Calculated properties

With HSE06 hybrid DFT, we obtain for CaSnN2 (P63/mmc) a calculated energy gap of 2.85 eV. In experiments on CaSnN2 (R-3m), the band gap is 2.3 eV (UV-vis diffuse reflectance). Calculations on triclinic Gd<sub>8</sub>V<sub>7</sub>O<sub>24</sub> (#2) with r2SCAN meta-GGA yield a calculated energy gap of 0.22 eV.